First-principles data

Q: What does PBEsol give for Cr₃SnO₈ (space group C2/m, No. 12)?
A: The formation energy from the elements is -1.88 eV atom⁻¹.

Experimentally, unstrained BeSe (zincblende, F-43m) has a smallest direct gap of 5.5 eV (direct gap at zone centre).
Task: estimate the GW (G₀W₀@PBE) result for zinc-blende BeSe (+4.5% shear strain between [110] and [001]).
Answer: calculated smallest valence-to-conduction band gap at the same k-point 5.400 eV

Task: estimate the PBE result for Cs₂AgAsCl₆ (space group P4/mmm, No. 123).
Answer: density of electronic states g(E) within roughly 0.2 eV on either side of the Fermi level 0.144 states/eV per atom

When SiC (F-43m) is measured, the highest zone-centre phonon is 797.5 cm⁻¹ (3C (zinc blende), 292 K, FTIR reflectance).
Task: estimate the r2SCAN result for 3C-SiC (space group F-43m) (remark: without LO-TO splitting).
Answer: highest optical phonon frequency at Γ 795 cm^-1